Computed values

formula	symmetry	system	functional	result	lab value
LaPtSb	F-43m, No. 216	temperature: 300	Boltzmann equation in the hybrid HSE06	average lattice thermal conductivity at 300 K from the Boltzmann transport equation (HSE06) 1.23 W/mK; lowest directional lattice thermal conductivity at 300 K from the Boltzmann transport equation with HSE06 1.23 W/mK; max/min LTC anisotropy at 300 K (DFT-HSE06 + BTE) 1.00; mean phonon Γ/ω (HSE06, 300 K) 6.1 %; relative coherence contribution to the lattice thermal conductivity at 300 K (BTE, HSE06) 7.99 %	-
K2HgCl4	Pbam, No. 55	-	r²SCAN+rVV10	net magnetic moment μ 0.00 μ_B/atom	-
rhodium(III) oxide(II)	-	-	DFT (r2SCAN)	average volume per atom 10.2 Å³/atom	-
Pt2Al3O6H	P-3m1, No. 164	-	r²SCAN+D4	bulk elastic modulus 232 GPa	-
PbLaY3Si3O13	P63, No. 173	temperature: 300	Boltzmann equation in PET-MAD, on a structure that the potential relaxed and DFT didn't	κC/(κP + κC) at 300 K (phonon BTE, ML potential) 31.87 %; relative weight of the four-phonon channel in the scattering of phonons that carry heat, from MLIP-based Boltzmann transport at 300 K 6.4 %; cutoff MFP giving half of the total lattice thermal conductivity at 300 K by the BTE with a machine-learned force field 14.5 nm; a-axis lattice thermal conductivity at 300 K (BTE, machine-learned potential) 1.42 W/mK; κph,b (300 K, MLIP + BTE) 1.42 W/mK; phonon thermal conductivity along the c axis at 300 K from the BTE with an ML potential 2.44 W/mK	-
BaOsIrB2	Cccm	-	DFT (r2SCAN)	theoretical density 9.91 g/cc; E_hull (compound itself excluded from the hull) 1 meV per atom; atomisation energy per atom 6.37 eV per atom; DOS(EF) 0.47 per eV per atom	-
BaLaScZrO6	R3	-	DFT (r2SCAN)	heat of formation -3.67 eV per atom	-
Sc4SbTe3	Pm-3m	-	DFT (r2SCAN)	heat of formation -1.25 eV per atom	-
GeSi4S6	F-43m, No. 216	carriers: both	a model fitted to full electron-phonon transport (PBEsol, on bands fitted to HSE06's)	n-type PF_max (averaged over directions, model fitted to full electron-phonon matrix elements) 6.1 μW/(cm K²)	-
InP8N14	Imm2	-	hybrid DFT (HSE06)	net magnetic moment μ 0.00 μ_B/atom	-
Al2SiSe	I-42d, No. 122	(211) slab	DFT (r2SCAN)	surface energy γ 0.85 J m⁻²	-
lithium metasilicate (Li2SiO3)	Cmc21, No. 36	temperature: 300	DFT (r2SCAN)	largest principal value of the r2SCAN BTE lattice thermal conductivity tensor at 300 K 15.95 W/mK; Tr(κL)/3 of the isotopically pure material at 300 K (BTE, r2SCAN functional) 13.55 W/mK; fractional four-phonon contribution to the inverse lifetime of heat-carrying phonons at 300 K from Boltzmann transport theory at the r2SCAN level 7.0 %; κ-weighted median phonon MFP (r2SCAN, BTE, 300 K) 46.4 nm; lattice thermal conductivity along the a axis at 300 K from the Boltzmann transport equation with r2SCAN 11.29 W/mK; component of the lattice thermal conductivity tensor along b at 300 K (DFT-r2SCAN, BTE) 12.85 W/mK	-
ordered LuInTe1.6Se0.4	R-3m, No. 166	(0001) slab	DFT (r2SCAN)	ionisation energy 3.31 eV	-
BiSbPo	P3m1, No. 156	-	r²SCAN+rVV10	theoretical density 8.65 g/cc; E_hull (compound itself excluded from the hull) 13 meV per atom; atomisation energy per atom 2.68 eV per atom; DOS(EF) 0.037 per eV per atom	-
Sr4Re6O19	I23, No. 197	-	a learned potential, at 300 K with vibrations, on a structure that the potential relaxed and DFT didn't	vibrationally corrected equilibrium volume at 300 K (machine learning interatomic potential) 13.42 Å³/atom	-
AgMg2InS4	Cmmm, No. 65	-	r²SCAN+rVV10	heat of formation -1.10 eV per atom	-
ZnHf4Se8	F-43m, No. 216	-	r²SCAN, with independent particles	film extinction coefficient at 193 nm 2.08; film refractive index at 193 nm 2.25; thickness giving an optical density (OD) of 3 at a wavelength of 193 nm 50 nm	-
BaGe3	P63/mmc	(10-11) surface	DFT (r2SCAN)	surface energy γ 0.40 J m⁻²	-
Be8GeSi2As2Se7	Pmm2, No. 25	-	DFT (r2SCAN)	lattice thermal conductivity along the a axis at 300 K from the Boltzmann transport equation with r2SCAN 62.29 W/mK; component of the lattice thermal conductivity tensor along b at 300 K (DFT-r2SCAN, BTE) 61.17 W/mK; lattice thermal conductivity κL in the c direction at 300 K from the phonon BTE with the r2SCAN functional 29.38 W/mK; κ-weighted median phonon MFP (r2SCAN, BTE, 300 K) 133.9 nm; Tr(κL)/3 of the isotopically pure material at 300 K (BTE, r2SCAN functional) 70.87 W/mK; fractional four-phonon contribution to the inverse lifetime of heat-carrying phonons at 300 K from Boltzmann transport theory at the r2SCAN level 6.1 %	-
LiMg3Pd3GeSb2	Imm2	-	r²SCAN+rVV10, for the best-conducting or the mean polarisation	lowest plasmon excitation energy (polarization-averaged or polarized along the best-conducting direction) 2.06 eV	-
Ti2Nb2W2Zn	I4/mmm, No. 139	-	DFT (r2SCAN)	average volume per atom 16.4 Å³/atom	-
molybdenum trioxide (MoO3)	P-62m, No. 189	-	r²SCAN+rVV10	average volume per atom 15.2 Å³/atom	MoO3 (Pnma): volume = 12.69 Å³/atom (diffraction)
columbite-type manganese metavanadate	-	-	r²SCAN+U	lowest optical phonon frequency at Γ 74 1/cm	-
phosphorus trifluoride (PF3)	P213, No. 198	-	HSE06+D3	heat of formation -2.42 eV per atom	-
zinc-blende BP	F-43m	temperature: 300	r²SCAN+rVV10	lattice thermal conductivity κL in the c direction at 300 K from the phonon BTE with the r2SCAN functional 481.61 W/mK	thermal conductivity = 4.6 W/(cm K) (zincblende)
RbPd2P2	P4/mmm, No. 123	-	DFT (r2SCAN)	transport spin polarization (negative if minority spins dominate) 0.00 %; smallest principal plasma frequency 1.16 eV; highest Drude plasma frequency along any direction 4.75 eV; ρλ 19.1 10⁻¹⁶ Ω m²; resistivity–mean free path product along the most favorable axis 13.2 10⁻¹⁶ Ω m²; ρ0λ along the worst transport axis 210.7 10⁻¹⁶ Ω m²	-
LuPb3	Pm-3m, No. 221	-	DFT (r2SCAN)	average volume per atom 28.1 Å³/atom	-
Na2LiCa3Mg3Sb2PTe3	P31m, No. 157	-	DFT (r2SCAN)	net magnetic moment μ 0.00 μ_B/atom	-
HfTaN	P3m1, No. 156	spin-orbit: if heavy	the Boltzmann equation for a metal (r²SCAN, scaled by Ziman's formula, with PBEsol's spin-orbit correction)	ρph(77 K) from Ziman's formula (r2SCAN, with any SOC correction) 2.65 μΩ·cm	-
NiAs-type palladium monotelluride	-	-	DFT (r2SCAN)	phonon-limited resistivity at 300 K along the most conductive direction (r2SCAN) 22.32 μΩ·cm; ratio of the largest to the smallest principal resistivity calculated with r2SCAN 1.56; phonon-limited resistivity at 77 K from the Ziman formula (r2SCAN) 6.20 μΩ·cm; phonon-limited temperature coefficient of resistivity α (r2SCAN, 300 K) 0.343 % per K; Drude relaxation time at 300 K (r2SCAN) 5.1 fs; intraband plasma energy at the r2SCAN level 5.71 eV	-
CaNiCo2O6	Cm	-	r²SCAN, harmonic	lowest Γ-point optical phonon frequency (r2SCAN, negative if imaginary) 159 1/cm; highest optical phonon frequency at the Gamma point calculated with r2SCAN without LO/TO splitting 637 1/cm; lowest r2SCAN vibrational frequency among modes that double the unit cell (negative for an imaginary mode) 53 1/cm; max. imag. phonon freq. (r2SCAN, listed as negative, 0 if none) 0 1/cm; upper limit of the r2SCAN phonon spectrum 680 1/cm; first moment of the normalized r2SCAN phonon density of states 435 1/cm	-
Sb2TeSe2	Pnma	(010) surface	r²SCAN+rVV10	surface energy γ 0.22 J m⁻²	-